Formula, Space group, observed, Method, Volume [Å^3/atom]
Fe2PtPd, Pmmm, -, EAM (force field), 13
LiCaMg3B3N6, R-3m, -, r2SCAN, 11
MgSc3, Imm2, -, MACE-MPA-0 (machine-learned potential), 24
K2Au3, Immm, volume = 27.04 Å³/atom (diffraction), r2SCAN, 27
yttrium orthoaluminate (YAlO3), R-3c, YAlO3 (P63/mmc): volume = 12.34 Å³/atom (diffraction), PBEsol, 10
Cs2PdI6, I4/mmm, -, PBEsol, 39
antiperovskite Ca3NBi, Pm-3m, volume = 23.36 Å³/atom (diffraction), r2SCAN, 23
LiSi2N3, Cmc21, -, PBEsol, 10
ordered AlAs0.25P0.75, Cm, -, PBEsol, 21
t-zirconia, -, volume = 11.13 Å³/atom (diffraction), PET-OMAD-S (machine-learned potential), 11
copper disulfide (CuS2), Pa-3, volume = 16.17 Å³/atom (diffraction), PBE, 16
Cd3F2Br4, I4/mmm, -, r2SCAN, 30
BaSr4Al9, R-3m, -, PBE, 26
La2HfTiO7, Imma, -, PBE, 14
W2Co2BP, Pmn21, -, PBEsol, 11
ordered Hf0.5Zr0.5Si, Pmc21, -, PET-MAD-S 1.6 (machine-learned potential), 17
LaScAlGaO6, R3, -, PBEsol, 11
Fe8CN, Fm-3m, -, r²SCAN+rVV10, 11
scandium oxide (Sc2O3), R-3c, Sc2O3 (Ia-3): volume = 11.92 Å³/atom (diffraction), PBE, 12
Mn2Fe3, Fmmm, -, PBEsol, 11
PrScAgZn, P4mm, -, PBEsol, 21
ordered Na0.5Li0.5Ba2.5Ca0.5N, Amm2, -, PBEsol, 38
SnSi2O6, C2, -, rigid-ion Morse (force field), 15
Ru, Fm-3m, Ru (P63/mmc): volume = 13.55 Å³/atom (diffraction), CHGNet 0.3.0 (machine-learned potential), 14